Calculated properties

Ga₂GeO₅ (No. 58) was studied in DFT-r2SCAN, where its lattice thermal conductivity along a at 300 K by the Boltzmann equation in r2SCAN equals 2.51 W/(m K), its lattice thermal conductivity along b at 300 K by the Boltzmann equation in r2SCAN equals 3.41 W/(m K), its lattice thermal conductivity along c at 300 K by the Boltzmann equation in r2SCAN equals 3.64 W/(m K), its free path beyond which half of the heat is carried at 300 K by the Boltzmann equation in r2SCAN equals 12.3 nm, its mean lattice thermal conductivity with one isotope of each element at 300 K by the Boltzmann equation in r2SCAN equals 3.23 W/(m K) and its share of the heat-carrying phonons' scattering that is by four-phonon collisions at 300 K by the Boltzmann equation in r2SCAN equals 18.4 %.

the NbTlO₄(010) surface (No. 15) was studied in DFT-r2SCAN, where its surface energy equals 0.35 J/m2.

Bi₃Pd₂Sr₃ (No. 63) was studied in r²SCAN+rVV10, where its bulk modulus equals 53 GPa.

Pd₃As (No. 82) was studied in DFT-r2SCAN, where its shear modulus equals 24 GPa and its Young's modulus equals 69 GPa.

the Ti₂Si(111) surface (No. 140) was studied in DFT-PBEsol, where its work function equals 3.97 eV.

Mn₄BaCl₁₂ (No. 204) was studied in r²SCAN+U+rVV10, where its bulk modulus equals 31 GPa.

The (101) surface of SrPd2Sn4 (Cmcm) was studied in r²SCAN+rVV10, where its surface energy equals 0.98 J/m2.

Within Boltzmann equation in r²SCAN, HfSiO₄ (No. 141) is found to have a share of the lattice thermal conductivity that is tunnelling between modes at 300 K by the Boltzmann equation in r2SCAN of 2.00 %, a ratio of the best direction's lattice thermal conductivity to the worst's at 300 K by the Boltzmann equation in r2SCAN of 1.15, a lattice thermal conductivity in its worst direction at 300 K by the Boltzmann equation in r2SCAN of 19.34 W/(m K), a mean width of the phonons, as a share of their frequency, in r2SCAN at 300 K of 1.0 % and a mean lattice thermal conductivity in r2SCAN at 300 K of 20.31 W/(m K). When HfSiO4 (I41/amd) is measured, the thermal conductivity is 13.3 W/(m K) (polycrystal, 97.6% dense, 303 K, laser flash and hot disk).

Within rev-vdW-DF2, Ho2CCl2 (R-3m) (remark: 4f moments left out) is found to have a net magnetic moment of 0.00 μB/atom.

Within r²SCAN+rVV10, the (110) surface of Tl2MgSnTe4 (I-42m) (remark: may be polar) is found to have a surface energy of 0.57 J/m2.

GaSb was studied in HSEsol, where its calculated least direct gap equals 0.89 eV, its calculated band gap with spin-orbit coupling equals 0.65 eV, its density equals 5.67 g/cm³ and its energy above competing phases equals -228 meV/atom. Experimentally, it has a band gap of 0.81 eV (zincblende, 4 K), a band gap of 0.75 eV (zincblende, 300 K, direct) and a density of 5.619 g/cm³ (single crystal, 293 K).

the Ba₃NaO(202̄1) surface (No. 194) was studied in DFT-r2SCAN (remark: perhaps lowered by a distortion), where its surface energy equals 0.26 J/m2.

Mn3Co4Al (I4/mmm) was studied in DFT-r2SCAN, where its volume equals 11.4 Å³/atom.

Within DFT-HSE06, AlZnSbTe (No. 160) is found to have a lattice thermal conductivity in its best direction at 300 K by the Boltzmann equation in HSE06 of 16.05 W/(m K).

CaSc2O4 (Fd-3m) was studied in r²SCAN+U, where its calculated band gap equals 4.31 eV.

Within r²SCAN+D4, Sc₂CI₂ (No. 166) is found to have a volume of 23.4 Å³/atom.

The (122) surface of Ni3Sn2 (Pnma) (no spin) was studied in DFT-r2SCAN, where its surface energy equals 1.48 J/m2.

Within strained cells' levels (r²SCAN, without spin-orbit coupling), CuNa₂As (No. 63) is found to have an electrons' deformation potential of 2.1 eV.

BaYAgSe3 (Cmcm) was studied in HSEsol, where its formation energy equals -1.80 eV/atom.

Within Boltzmann equation in the hybrid HSE06, with La's mass set to 40.1, Be₂La₂O₅ (No. 15) (temperature: 300, mass of: La, mass: 40.1) is found to have a mean lattice thermal conductivity at 300 K by the Boltzmann equation in HSE06, with one element's mass changed of 3.10 W/(m K), a lattice thermal conductivity in its best direction at 300 K by the Boltzmann equation in HSE06, with one element's mass changed of 3.30 W/(m K), a lattice thermal conductivity in its worst direction at 300 K by the Boltzmann equation in HSE06, with one element's mass changed of 2.93 W/(m K), a ratio of the best direction's lattice thermal conductivity to the worst's at 300 K by the Boltzmann equation in HSE06, with one element's mass changed of 1.13, a mean lattice thermal conductivity with one isotope of each element at 300 K by the Boltzmann equation in HSE06, with one element's mass changed of 3.10 W/(m K) and a mean width of the phonons, as a share of their frequency, at 300 K by the Boltzmann equation in HSE06, with one element's mass changed of 4.73 %.

Nb₂B₃ (No. 63) was studied in DFT-r2SCAN, where its density equals 7.19 g/cm³, its energy above competing phases equals -7 meV/atom, its cohesive energy equals 7.11 eV/atom and its states at Fermi level equals 0.27 per eV per atom.

In₈CoCa₂ (No. 123) was studied in DFT-r2SCAN, where its formation energy equals -0.29 eV/atom.

Cu2S (P43212) was studied in DFT-r2SCAN, where its volume equals 14.6 Å³/atom. When Cu2S (P43212) is measured, the volume is 15.02 Å³/atom (diffraction).

Within derived from the Boltzmann equation for a metal (on r²SCAN's electron-phonon coupling, with PBEsol's spin-orbit correction), TaTi₄C₄ (No. 87) is found to have a product of density and phonon-limited resistivity at 300 K of 213.2 μΩ cm g/cm³.

Within DFT-r2SCAN, the PtGd₃(031) surface (No. 62) is found to have a work function of 3.41 eV.

HfTlTe₂ (No. 166) was studied in r²SCAN+rVV10, where its volume equals 30.6 Å³/atom.

V₃Sc₂O₈ (No. 5) was studied in DFT-r2SCAN, where its shear modulus equals 57 GPa and its Young's modulus equals 150 GPa.

FeB₂ (No. 62) was studied in Boltzmann equation in the hybrid HSE06, where its share of the lattice thermal conductivity that is tunnelling between modes at 300 K by the Boltzmann equation in HSE06 equals 0.42 %, its ratio of the lattice thermal conductivity in HSE06 at 300 K in the best direction to that in the worst equals 1.09, its lattice thermal conductivity in HSE06 at 300 K in the worst direction equals 52.63 W/(m K), its mean width of the phonons, as a share of their frequency, in HSE06 at 300 K equals 0.4 % and its mean lattice thermal conductivity at 300 K by the Boltzmann equation in HSE06 equals 54.99 W/(m K).

Mo₂LaO₆ (No. 4) was studied in r²SCAN+U, where its formation energy equals -2.53 eV/atom.

C38-type AlMnGe was studied in r²SCAN+rVV10, where its largest atomic moment equals 2.52 μB, its magnetisation equals 0.62 T, its size of the spin polarisation at Fermi level equals 46 % and its lead of parallel spins over the best other order equals 32 meV per magnetic atom. In experiments on it, the ordered moment is 1.4 μB (powder, for Mn, neutron diffraction) and the saturation magnetisation is 0.369 T (tetragonal, single crystal, 298 K, magnetization curves).

Ta₂MgO₆ (No. 136) was studied in r²SCAN with independent particles and HSE06's gap, at 589 nm, where its birefringence at 589 nm, if that lies below the direct gap equals 0.091 and its refractive index at 589 nm, if that lies below the direct gap equals 2.15.

grossular (Al₂Ca₃Si₃O₁₂) was studied in DD-RSH-CAM, where its calculated excess of the least direct gap over the band gap by DD-RSH-CAM equals 0.00 eV.